Compound & Symmetry & System & Method & Remark & Result & observed \\
\hline
WIr5Al4 & P4/mmm & - & HSE06 & doubtful: it includes the strain energy of another functional's geometry & ΔHf -1.0 eV per atom & - \\
V3Mo & Immm & - & MACE-MPA-0 (machine-learned potential) & - & mean atomic volume 14 Å^3/atom & - \\
Ag2CuSiS4 & I-4 & Al substituting for Si, 1 in 4 & PBEsol & - & substitution energy -0.2 eV & - \\
NiTe (nickel monotelluride) & R3m & (11-20) slab, 10.3 Å film & PBEsol & - & DOS near EF (about ±0.2 eV) 0.563 states/eV per atom & - \\
BaAg2GaGe & P4/nmm & - & PET-OMAD-S (machine-learned potential) & - & single-crystal elastic constant C44 28.75 GPa; Poisson's ratio (Hill) 0.329; polycrystalline longitudinal sound velocity 3.504 km s⁻¹; polycrystalline transverse sound velocity 1.768 km s⁻¹; elastic-constant Debye temperature TD 209.6 K & - \\
RbMgAgTe2 & - & (100) thin film, about 9 Å thick, with Se for the outermost Te & GAM & - & theoretical Eg 1.0 eV & - \\
ScTeSe & Cmcm & - & r²SCAN & - & DOS near EF (about ±0.2 eV) 0.236 states/eV per atom & - \\
ScInS3 & - & neutral V_Sc center in a sheet, 20-atom cell, from the pure elements & SevenNet-0 (machine-learned potential) & doubtful: the cell, or its vacuum, may be too small for this result & formation energy 7.0 eV & - \\
CoCuSn4 & R-3m & (11-20) slab, 8.8 Å film & LDA & - & E_vac − EF 4.5 eV & - \\
Ti3Cr3CN5 & P3m1 & B substituting for N (site 1 of 5), 1 in 20 & PET-OMat-S (machine-learned potential) & not the ground state & substitution energy 2.6 eV & - \\
Cu2CrSe4 & - & Bi substituting for Cu in a sheet, 1 in 8 & r²SCAN+rVV10 & - & E_vac − EF 5.3 eV & - \\
TiCu8 & I4/mmm & Mn substituting for Cu (next to 10 Cu and 2 Ti), 1 in 24 & r²SCAN & - & DOS near EF (about ±0.4 eV) 0.612 states/eV per atom; spin polarization near EF -18.77 %; largest on-site spin moment 3.579 μ_B & - \\
HfTaSnSe6 & Cm & nanosheet, 1 layer & optB88-vdW & - & E_vac − EF 5.4 eV & - \\
SeS2 (selenium disulphide) & P1 & Bi_Se center (site 1 of 2), 1 in 12 & LDA & - & total magnetic moment per cell 1 μ_B; largest on-site spin moment 0.241 μ_B & - \\
W2MoVTe8 & Imm2 & neutral Te interstitial, 24-atom cell, from the pure elements & PET-OMat-S (machine-learned potential) & doubtful: it includes the strain energy of another functional's geometry & formation energy 2.5 eV & - \\
BaScAuSe3 & P21/m & (0 1 0) slab, 10.2 Å film & r²SCAN & - & theoretical Eg^dir 1.400 eV & - \\
BeGeAs2 & I-42d & (110) surface, 15.3 Å film & HSE06 & - & electron affinity χ 4.6 eV & - \\
BiSb3As4Se4 & Cm & - & MACE-MPA-0 (machine-learned potential) & doubtful: it includes the strain energy of another functional's geometry & ΔHf -0.1 eV per atom & - \\
Zr2V3Ru & P63/mmc & - & r²SCAN & - & theoretical Eg 0.0 eV & - \\
alpha-MoO3 & Pnma & - & HSE06 & - & theoretical largest energy gap near the Fermi level 3.276 eV; theoretical highest occupied to lowest unoccupied eigenvalue gap 3.276 eV & optical gap = 3.05 eV (approximate) \\
In5P2As2Sb & Cm & neutral H_i center, 30-atom cell, from the pure elements & HSE06 & doubtful: it includes the strain energy of another functional's geometry & formation energy 1.7 eV & - \\
W4STe7 & Pm & neutral S_Te center (site 5 of 7), 24-atom cell & HSE06 & - & theoretical largest energy gap near the Fermi level 1.031 eV; theoretical highest occupied to lowest unoccupied eigenvalue gap 1.031 eV & - \\
ceria (cerium(IV) oxide) & - & Hf_Ce center, 1 in 8 & RS-DDH & - & theoretical largest energy gap near the Fermi level 3.410 eV; theoretical highest occupied to lowest unoccupied eigenvalue gap 3.410 eV & undoped CeO2 (fluorite, Fm-3m): band gap = 3.23 eV (diffuse reflectance) \\
alpha-La2WO6 & - & - & HISS+SOC & - & theoretical Eg^dir 5.096 eV & - \\